Cd3TeO6 (R3, #146)
functional: r2SCAN
formation enthalpy: -1.3 eV per atom

cesium indium bromide CsInBr3 (Fm-3m, #225)
functional: r2SCAN+rVV10
formation enthalpy: -1.4 eV per atom

MnUSiO (P4/nmm, #129)
functional: r2SCAN+rVV10
formation enthalpy: -1.6 eV per atom

Ba2SiS4 (Pnma, #62)
functional: r2SCAN+rVV10
formation enthalpy: -1.9 eV per atom

potassium lanthanum silicide KLaSi (P6_3/mmc, #194)
functional: r2SCAN
formation enthalpy: -0.3 eV per atom

intermetallic ZrPd3 (Pm-3m, #221)
functional: r2SCAN
formation enthalpy: -0.8 eV per atom
expt.: ZrPd3 (P63/mmc): formation enthalpy -338 kJ/mol

iron chromium oxide Fe4Cr2O9 (Cc, #9)
functional: r2SCAN+U
formation enthalpy: -1.9 eV per atom

scandium rhodium nitride Sc3RhN (P4/nmm, #129)
functional: r2SCAN
formation enthalpy: -1.3 eV per atom

Hf2NCl2 (P-3m1, #164)
functional: r2SCAN+rVV10
formation enthalpy: -1.9 eV per atom

cubic RbBH4 (F-43m, #216)
functional: PBE
formation enthalpy: -0.4 eV per atom
expt.: RbBH4 (Fm-3m): formation enthalpy -246 kJ/mol (298 K)

Mn2NiSi6 (Cmmm), no spin
functional: PBE
formation enthalpy: -0.3 eV per atom

NaSr2IO6 (P21/c)
functional: HSE06
formation enthalpy: -1.8 eV per atom

perovskite URbO3
functional: r2SCAN+U
formation enthalpy: -3.2 eV per atom
expt.: formation enthalpy -1521 kJ/mol (298.15 K, solution calorimetry)

perovskite VEuO3
functional: r2SCAN
formation enthalpy: -3.1 eV per atom

MnLi2TeO6 (R-3, #148)
functional: PBEsol
formation enthalpy: -1.7 eV per atom

silver iodide AgI (Fm-3m, #225)
functional: r2SCAN+D4
formation enthalpy: -0.3 eV per atom
expt.: AgI (phase not stated): formation enthalpy -0.3205 eV/atom (298 K)